MgPbSSe (space group R3m, #160)
functional: PET-OMAD-S (machine-learned potential)
second-order elastic constant C44: 39.47 GPa
Poisson's ratio (Hill): 0.276
v_L (polycrystal): 4.008 km/s
polycrystalline shear wave velocity: 2.231 km/s
θ_D from the mean sound velocity: 260.7 K

wurtzite AlN (space group P63mc), -1.5% biaxial strain in the (0001) plane
functional: DFT (PBE)
average volume per atom: 10.4 Å^3/atom
expt.: unstrained AlN (P63mc): volume = 10.43 Å³/atom (diffraction)